Calculated properties

We ran GGA-PBE on CoNi₃O₄ [Cmmm] and found that its mean atomic volume is 9 Å³ per atom. When In₃GaSe₃S [P3m1] is calculated with PBE+D3(BJ), the theoretical minimum vertical band gap is 0.463 eV. When Pb₃ZrTi₂O₉ [Pm] is calculated with HSE03, the theoretical minimum vertical band gap is 3.240 eV. When GaAlAsSb [R3m] (-2% (0001) biaxial strain) is calculated with GGA-PBE, the lowest optical-branch frequency at the BZ center (negative for an imaginary mode) is 50.53 1/cm. When Hf₂Ti₃N₅ [R3̄m] (-1% (0001) biaxial strain) is calculated with GGA-PBE, the out-of-plane strain ε_⊥ for the (0001) orientation is 0.769 %. When CoPdSi₄ [P4/mmm] is calculated with GGA-PBE, the mean atomic volume is 14 Å³ per atom. We ran GGA-PBE on CoNi₂Cu [R3m] (+2.4% [112̄0] uniaxial strain) and found that its unit-cell parameter a is 2.494 Å, its cell length c is 24.63 Å, its D_calc is 8.863 g/cm^3, its average nearest-neighbor distance is 2.475 Å, its d_min(Ni–first shell) is 2.456 Å and its longest Ni–X distance (X = first-shell neighbor) is 2.557 Å. When Co₂PtPd₂Ni₃ [Pmm2] is calculated with EAM (force field), the mean atomic volume is 12 Å³ per atom. We ran GFN1-xTB (tight binding) on Ga₆Al₂PAs₇ [P3m1] and found that its elastic tensor component C44 is 21.91 GPa, its Hill-averaged Poisson ratio is 0.275, its Vickers hardness (empirical model) is 4.440 GPa, its longitudinal wave velocity of the polycrystalline aggregate is 4.539 km s⁻¹, its isotropic aggregate V_S is 2.530 km s⁻¹ and its θ_D^el is 294.0 K. When w-aluminum nitride (-1% (0001) biaxial strain) is calculated with GGA-PBE, the strain energy is 3.097 meV atom⁻¹ and the mean in-plane normal stress in the tension-positive convention is -4.627 GPa. We ran r²SCAN on CrNbO4 [I-4m2] (+3% biaxial strain in the (001) plane) (remark: doubtful) and found that its strain energy is 26.04 meV atom⁻¹. We ran GGA-PBEsol on Hf₂Ge₂TeO [P4mm] and found that its theoretical band gap is 0.0 eV. We ran GGA-PBEsol on Ni₃TeO₆ (nickel orthotellurate) [R3] ((0001) plane strained biaxially by -3%, remaining dimensions unchanged) and found that its maximum spin magnetic moment on a single atom is 1.429 μ_B, its strain energy is 28.47 meV atom⁻¹ and its mean in-plane normal stress in the tension-positive convention is -15.41 GPa. Experimentally, unstrained Ni3TeO6 (R3) has an ordered moment of 2.03 μB (for Ni, neutron powder diffraction). When Rb₂FeZn₄Sb₄ [Cmcm] is calculated with GGA-PBE, the mean atomic volume is 27 Å³ per atom. When AuBi₂ [Fm3̄m] (using the AuIn₂ cell parameters) is calculated with GGA-PBE, the average nearest-neighbor distance is 2.898 Å and the average of the 4 shortest interatomic distances from the Bi site is 2.898 Å. We ran HSE06@PBE on BaSiO₃ (barium metasilicate) [Amm2] and found that its theoretical band gap is 5.0 eV.